Ni2P (nickel phosphide) [P-62m] by r²SCAN → ρ_calc 7.54 g cm⁻³, cohesive energy (E_coh) 4.72 eV/atom, D(E_F) 0.64 per eV per atom [lab value: density 7.33 g/cm³ (hexagonal, theoretical density)]
YPt2Si2 [I4/mmm], no spin by r²SCAN → formation energy per atom -1.07 eV/atom
LiCoBO3 [P-1], double counting: following, kelvin: 600 by PBEsol+DMFT at 600 K, paramagnetic → paramagnetic DFT+DMFT gap 5.0 eV, largest long-time local moment (z component, paramagnetic DMFT) 2.9 μB, largest equal-time local moment along one axis in DMFT 2.89 μB
VMo2C2 (vanadium molybdenum carbide) [Cmc21] by r²SCAN → formation energy per atom -0.31 eV/atom
B2O3 [Cm] by r2SCAN+rVV10 → bulk modulus B 58 GPa [lab value: B2O3 (Cmc21): bulk modulus 169 GPa (powder, synchrotron X-ray diffraction in a diamond anvil cell)]
BeCN2 [Pmc21] by r²SCAN → ρ_calc 3.32 g cm⁻³, E_hull (compound itself excluded from the hull) 191 meV per atom, cohesive energy (E_coh) 5.65 eV/atom
Tl4VO5 (thallium vanadium oxide) [P3], spin polarisation off by r²SCAN → V/N 21.4 A^3/atom
UIrO6 (uranium iridium oxide) [R-3] by r2SCAN+U → maximum local moment m_max 0.90 μB, volume magnetization μ_0M 0.00 T, absolute DOS spin polarization at E_F 0.0 %, E(lowest non-FM order) − E(FM) -130 meV per magnetic atom